compound; symmetry; functional; result; expt.
ZrTi2Cu; P4/mmm; r2SCAN; "Zr 4d partial density of states at the Fermi level per eV per Zr atom 0.33; Ti 3d partial density of states at the Fermi level per eV per Ti atom 1.16; Cu 3d partial density of states at the Fermi level per eV per Cu atom 0.12"; -
cesium cerium silver selenide CsCeAgSe3; P2_1/m; r²SCAN+rVV10; "barycentre of the filled part of the Ce 4f band referenced to the valence band edge E_v -1.15 eV; Se 4p orbital occupancy per atom 4.6; barycentre of the filled part of the Se 4p band referenced to the valence band edge E_v -2.05 eV"; -
La2CoCu3 intermetallic; Pmm2; r2SCAN; formation energy per atom -0.08 eV atom⁻¹; -
bismuth nickel chromium oxide BiNiCrO5; P-1; r²SCAN+U; "second-order elastic constant C24 6.3 GPa; second-order elastic constant C25 1.7 GPa; second-order elastic constant C26 -4.0 GPa; second-order elastic constant C34 3.0 GPa; second-order elastic constant C35 -17.2 GPa; second-order elastic constant C36 13.7 GPa"; -
scandium zirconium copper oxide Sc2ZrCuO; P4/mmm; r2SCAN; "Im ε_inter at ħω = 3 eV 8.8; Im ε_inter at ħω = 5 eV 9.0"; -
delafossite CuFeO2; R-3m; r²SCAN+U; highest spin moment in any atom-centred sphere 3.99 μ_B; ordered moment = 4.4 μB (for Fe, by neutron diffraction)
Mg6Pd2Bi intermetallic; Immm; r2SCAN; "CIELAB lightness L* 87; CIELAB a* -2; b* value 5; chroma in the CIE L*a*b* colour space 6"; -
brianite (Na2CaMg(PO4)2); -; r²SCAN+SOC; "valence-band spin splitting 0.00 meV; spin-splitting parameter α of the valence band 0.00 eV Å; conduction band spin-splitting energy 0.00 meV; CB spin-splitting coefficient α 0.00 eV Å"; -